Calculated properties

r2SCAN gives ordered Mg0.5Zn0.5Se [#115] a lattice constant a of 4.094 Å, a lattice constant c of 5.827 Å, a density of 4.209 g/cm³, a mean distance to the nearest neighbour of 2.493 Å, a shortest distance from Zn to its first shell of neighbours of 2.472 Å and a longest distance from Zn to its first shell of neighbours of 2.472 Å. rMS-RPBEl predicts that MgPtIn [I4mm] has a volume of 18.0 Å³ per atom. PBEsol gives Cu8Cr [#139] a volume of 11.7 Å³ per atom. LDA predicts that GaAuZr [#186] has a formation energy of -0.70 eV per atom. PBEsol predicts that MgVSi [P4/nmm] (at 4 GPa) has a density of states within about 0.2 eV of the Fermi level of 0.504 states/eV per atom. PET-OMat-S (machine-learned potential) gives HgAuCuSiSe4 [#82] a volume of 24.7 Å³ per atom. PBEsol predicts that CuCo2Nb [#225] has a formation energy of -0.09 eV per atom. r2SCAN predicts that NbLaBa2O6 [#148] ((0001) in-plane biaxial strain of +0.8%) has a static dielectric constant of 56.9. In experiments on unstrained BaLa0.5Nb0.5O3 (alloy), the static permittivity is 45 (ceramic, microwave frequency). rev-vdW-DF2 gives YLuZnIn [I4/mmm] (remark: doubtful: it includes the strain energy of another functional's geometry) a formation energy of -0.43 eV per atom. HSE06 predicts that AuAg2Zn [P4/mmm] (on the lattice of AuCu2Zn) has a calculated band gap of 0.00 eV. HISS+SOC predicts that CuPt2W [#123] has a volume of 14.2 Å³ per atom. PBEsol gives Rb4HClBr2 [#10] (uniaxial strain ε = -1% along [001]) (remark: without LO-TO splitting) a highest zone-center phonon of 451 cm⁻¹. r²SCAN+SOC gives AgPtCa6 [#38] a formation energy of -0.39 eV per atom. r2SCAN gives Cd2MgS3 [#164] a lowest optical phonon at the zone centre (negative if imaginary) of 78.41 cm⁻¹, a mean lattice thermal conductivity at 300 K of 2.214 W/(m K), a lattice thermal conductivity across the c axis at 300 K of 2.275 W/(m K), a lattice thermal conductivity along the c axis at 300 K of 2.092 W/(m K) and a mean lattice thermal conductivity at 300 K with a single isotope of each element of 2.225 W/(m K). r2SCAN predicts that Al2GaBAs4 [#160] has a lattice constant a of 3.870 Å, a lattice constant c of 38.15 Å, a density of 4.372 g/cm³ and a mean distance to the nearest neighbour of 2.309 Å. r²SCAN+rVV10 gives ZrSc3 [#123] a density of states within about 0.2 eV of the Fermi level of 1.475 states/eV per atom and a mean Fermi velocity of 2.305 10⁵ m/s. PBEsol+SOC gives CrMo2Ti [#123] a density of states within about 0.2 eV of the Fermi level of 0.787 states/eV per atom. rVV10 predicts that Pb3Sn2SeTe4 [#160] has a density of 7.094 g/cm³, a mean distance to the nearest neighbour of 3.216 Å, a lattice constant a of 4.575 Å and a mean distance from the Pb site to its 3 nearest neighbours of 3.279 Å. MS1 gives Cd2MgGe3As6 [#5] a calculated band gap of 0.00 eV. HSE12s predicts that ordered In0.5Ga0.5SbO4 [#2] has an electron effective mass of 0.28 electron masses. PET-MAD-S 1.6 (machine-learned potential) gives Al2LiS3I [#8] (remark: without LO-TO splitting) a highest zone-center phonon of 463 cm⁻¹. HSE06 predicts that SnZr3H [#221] has a formation energy of -0.51 eV per atom. r2SCAN predicts that Au5Lu [#216] has a Poisson's ratio (Hill average) of 0.413, a longitudinal speed of sound in a polycrystal of 3.188 km/s, a transverse speed of sound in a polycrystal of 1.227 km/s and an elastic Debye temperature of 154.9 K. PBEsol gives GaTiSi [#63] an elastic Debye temperature of 548.3 K. LDA gives ScCuSe2 [#123] a volume of 18.2 Å³ per atom. r²SCAN+D3(BJ) predicts that AlSbSiS [#156] has an electron effective mass of 0.48 electron masses. HSE06 gives CaRh3GaGe [P-6m2] a density of states within about 0.4 eV of the Fermi level of 0.332 states/eV per atom. HSE06 gives ordered In0.25Al0.75P0.75Sb0.25 [#25] ((001) in-plane biaxial strain of -3%) a calculated smallest direct gap of 1.540 eV, an energy relative to the unstrained cell of 16.14 meV/atom and a mean in-plane stress, positive in tension of -3.745 GPa. PBEsol gives ScYAsTe [#160] a density of states within about 0.2 eV of the Fermi level of 0.527 states/eV per atom, a mean Fermi velocity of 3.625 10⁵ m/s, a shear modulus (Hill average) of 49.24 GPa, a Young's modulus (Hill average) of 121.9 GPa, an elastic constant C11 of 129.2 GPa and an elastic constant C12 of 45.32 GPa. PBEsol gives In2IrLa [#63] a volume of 22.7 Å³ per atom. vdW-DF3-opt2 gives ruthenium dioxide [#205] a volume of 9.5 Å³ per atom. In experiments on RuO2 (P42/mnm), the volume is 10.46 Å³/atom (diffraction). optB86b-vdW predicts that Hf2Pb2CGe3 [Pmm2] has a calculated band gap of 0.00 eV.